When Ru<sub>2</sub>PtAg (No. 156) (-3% biaxial strain in the (0001) plane) is calculated with PET-MAD-S 1.6 (machine-learned potential), the total energy per atom referenced to zero strain is 45.79 meV per atom and the average in-plane stress (σ<sub>xx</sub> + σ<sub>yy</sub>)/2 (tensile > 0) is -17.77 GPa. When Cs<sub>2</sub>Co<sub>3</sub>SnF<sub>12</sub> (No. 166) is calculated with PBE+U, the unit-cell parameter a is 7.488 Å and the cell length c is 19.50 Å. When Au<sub>2</sub>CuSn<sub>3</sub> (No. 193) is calculated with PET-MAD-S 1.6 (machine-learned potential), the polycrystalline shear modulus in the Voigt-Reuss-Hill approximation is 15.09 GPa, the modulus of elasticity (Hill average) is 42.66 GPa, the elastic modulus C<sub>11</sub> is 94.51 GPa, the elastic modulus C<sub>12</sub> is 82.62 GPa, the elastic modulus C<sub>13</sub> is 59.54 GPa and the elastic modulus C<sub>33</sub> is 149.2 GPa. When ordered Cd<sub>0.5</sub>Zn<sub>0.5</sub>O (No. 156) is calculated with PBEsol (remark: without LO-TO splitting), the top zone-centre optical mode is 535 1/cm. We ran PBEsol on delta-Pd<sub>2</sub>Al<sub>3</sub> (No. 164) (-3% biaxial strain in the (11-20) plane) and found that its V/N is 15.2 Å³/atom. We ran PET-MAD-S 1.6 (machine-learned potential) on AuCuSn2 (P-3m1) (-0.8% biaxial strain in the (0001) plane) and found that its V/N is 20.5 Å³/atom. We ran LDA+SOC on Sb (Pm-3m) (at 1 GPa) and found that its V/N is 27.9 Å³/atom. In experiments on Sb (Pm-3m) at ambient pressure, the volume is 31.55 Å³/atom (diffraction). We ran PBEsol on B2 CoFe (Pm-3m) (at 3 GPa) and found that its DOS near E<sub>F</sub> (about ±0.2 eV) is 0.731 states/eV per atom, its mean Fermi velocity ⟨v<sub>F</sub>⟩ is 3.829 10⁵ m/s, its spin polarization near E<sub>F</sub> is -57.57 % and its maximum spin magnetic moment on a single atom is 2.725 μB. When CoFe (Pm-3m) at ambient pressure is measured, the ordered moment is 2.9 μB (for Fe).